Computed values

PBE+rVV10L predicts that Ti2CdSi [Imma] has a theoretical band-gap energy of 0.00 eV.
PBEsol predicts that Ge2SiN4 [Imma] has a theoretical band-gap energy of 2.31 eV.
PBEsol predicts that GeSiO4 [Cmmm] (uniaxial strain ∥ [100]: +1.5%) has a first-shell Si bond distance (max.) of 1.831 Å and an average lateral strain of -0.176 %.
revTPSS predicts that SrCaFeNbO6 [F-43m] (at 20 GPa) has a density of states within about 0.2 eV of the Fermi energy of 0.346 states/eV per atom, a spin polarisation near the Fermi level of -100 % and a largest atomic spin magnetic moment of 0.908 μB.
r2SCAN gives Mn2NiZn [P4/mmm] a density of states within about 0.2 eV of the Fermi energy of 0.532 states/eV per atom, a mean magnitude of the group velocity on the Fermi surface of 4.792 10⁵ m/s, a spin polarisation near the Fermi level of -41.77 % and a largest atomic spin magnetic moment of 3.715 μB.
PBE predicts that Sc4AlN5 [C2/m] has a crystallographic density D_x of 4.207 g/cc, a mean distance to the closest neighbouring atom of 2.187 Å, a unit cell dimension a of 10.39 Å, a cell parameter along the b axis of 3.136 Å, a c-axis length of 7.682 Å and a conventional unit cell angle β of 119.2 degrees.
r2SCAN gives Li2Fe3BiO8 [R-3m] a largest atomic spin magnetic moment of 4.140 μB.
PBE gives NbTaCSi [P4/mmm] a density of states within about 0.2 eV of the Fermi energy of 0.515 states/eV per atom and a mean magnitude of the group velocity on the Fermi surface of 5.984 10⁵ m/s.
PBE predicts that Zn6AlBi [R-3m] has a density of states within about 0.2 eV of the Fermi energy of 0.357 states/eV per atom.
LDA gives HfO2 [P42/nmc] (+2.25% biaxial strain in the (001) plane, other dimensions held) a strain energy of 21.06 meV/atom and an average in-plane stress (tensile positive) of 14.09 GPa.
GFN1-xTB (tight binding) predicts that β-silicon nitride [P63/m] (at 1.5 GPa) has a theoretical minimum direct energy gap of 5.255 eV. Measurements on Si3N4 (cubic spinel, Fd-3m) at ambient pressure find a band gap of 4.8 eV (powder, soft X-ray absorption and emission spectroscopy).
r2SCAN predicts that wurtzite AlN [P63mc] (+2% uniaxial strain along [11-20]) (remark: without LO-TO splitting) has a maximum zone-center phonon frequency (no LO-TO splitting) of 737 cm-1. In the lab, AlN (F-43m) shows a highest zone-centre phonon of 646 cm⁻¹ (film, infrared spectroscopic ellipsometry).
PBE predicts that Cu4S3Se [P3m1] has a ΔH_f of -0.16 eV atom⁻¹.
SevenNet-l3i5 (machine-learned potential) gives Pb2HfTiO6 [P4mm] a cell volume per atom of 13.9 A^3/atom.
HSE03 predicts that a 2D form of tin monosulfide (SnS) (ε_biax = -0.75% in plane) has an E_vac − E_CBM of 2.96 eV.
r2SCAN predicts that V6CN2 [P312] has a density of states within about 0.2 eV of the Fermi energy of 0.469 states/eV per atom.
HSE06@PBE predicts that Zn2SeTe [R3m] (-2% equibiaxial strain in (0001)) has a theoretical minimum direct energy gap of 1.246 eV. Experimentally, unstrained ZnSe0.5Te0.5 (alloy, F-43m) has a band gap of 2.12 eV.
PET-OMat-S (machine-learned potential) predicts that monoclinic zirconia (-1% equibiaxial strain in (001)) has a cell volume per atom of 11.9 A^3/atom. When unstrained ZrO2 (P21/c) is measured, the volume is 11.72 Å³/atom (diffraction).
PBEsol predicts that bismuth (Bi) [P63/mmc] has a density of states within about 0.4 eV of the Fermi energy of 0.646 states/eV per atom.
r2SCAN gives rock-salt ScAs [Fm-3m] a cell volume per atom of 20.6 A^3/atom. When it is measured, the volume is 20.39 Å³/atom (diffraction).
GFN1-xTB (tight binding) predicts that hexagonal-diamond germanium (+1.2% equibiaxial strain in (0001)) has a strain energy of 3.027 meV/atom and an average in-plane stress (tensile positive) of 1.650 GPa.
GFN1-xTB (tight binding) predicts that Ti2VCN2 [C2] (Imm2 order) has an energy relative to the Immm ordering of 36.26 meV/atom.
HSE06@PBE predicts that otavite (cadmium carbonate) [R-3c] has a theoretical band-gap energy of 4.38 eV.
LDA gives Ga3AlN4 [Pm] (under +3% shear between [010] and [001]) an average electron effective mass of 0.21 m_0.
LDA gives PdNi [C2/m] a net magnetization of 0.50 Bohr magnetons per atom.
PET-OMat-S (machine-learned potential) predicts that tetragonal LaC2 [I4/mmm] has a C44 of 7.89 GPa.
PBEsol predicts that diplatinum silicide (Pt2Si) [I4/mmm] (+0.5% equibiaxial strain in (001)) has an ε_⊥ (normal to the (001) plane) of -0.646 %.
PBE predicts that L12 Fe3Pt (+2% equibiaxial strain in (001)) has a net magnetization of 2.12 Bohr magnetons per atom. Experimentally, unstrained Fe3Pt (Cu3Au type, Pm-3m) has a saturation moment per atom of 2.24 μB (0 K, ordered state).
PBE predicts that HfZrN2F2 [P-4m2] (+2% uniaxial strain along [110]) has a strain energy of 4.909 meV/atom and a uniaxial normal stress (compression negative) of 7.840 GPa.
r2SCAN+D3(BJ) gives dibarium nitride (Ba2N) [R-3m] a density of states within about 0.2 eV of the Fermi energy of 0.530 states/eV per atom and a mean magnitude of the group velocity on the Fermi surface of 3.090 10⁵ m/s.
PET-OMat-S (machine-learned potential) predicts that PtNiGe [Pm] has a bulk elastic modulus of 150 GPa.
GLLB-SC predicts that 4H-silicon carbide (+0.5% equibiaxial strain in (0001)) has a theoretical band-gap energy of 3.67 eV. In experiments on unstrained SiC (4H, P63mc), the band gap is 3.29 eV.